DFT results

NbRh4Al5 in P4/mmm
functional: r2SCAN
bulk resistivity at room temperature: 11.8 μΩ cm

Sr2Au in I4/mcm
functional: PBEsol
formation enthalpy: -0.50 eV/atom

Li2BeSiSe4 in I-4
functional: LDA
remark: doubtful
electron band mass: 1.43 m0

PbGe2SSeTe in I4mm, in the unit cell of Sn2PbSSeTe
functional: r2SCAN
remark: without LO-TO splitting
top zone-centre optical mode: 269 cm⁻¹

ordered Mo0.5W0.5S3 in P4cc
functional: TM
remark: doubtful: it includes the strain energy of another functional's geometry
formation enthalpy: -0.33 eV/atom

MgTi2B6 in P6/mmm
functional: r2SCAN
bulk resistivity at room temperature: 10.8 μΩ cm

SnSSe in P2_1/m
functional: GW (G₀W₀@HSE06)
computed energy band gap: 1.80 eV
experiment: SnSSe (alloy, P-3m1): band gap = 1.59 eV (nanostructure, diffuse reflectance)

SrLi2S2 in P-3m1
functional: vdW-DF3-opt2
lowest optical phonon frequency at Γ (imaginary shown as negative): 157.2 cm⁻¹

F in Fmmm
functional: LDA
computed minimum direct band gap: 2.606 eV

InAg in P63/mmc
functional: r2SCAN
computed energy band gap: 0.00 eV

Be2SrAs2 in P-3m1
functional: r2SCAN
computed energy band gap: 0.87 eV

Ti2RuCu in P4/mmm
functional: r2SCAN+D3(BJ)
computed energy band gap: 0.00 eV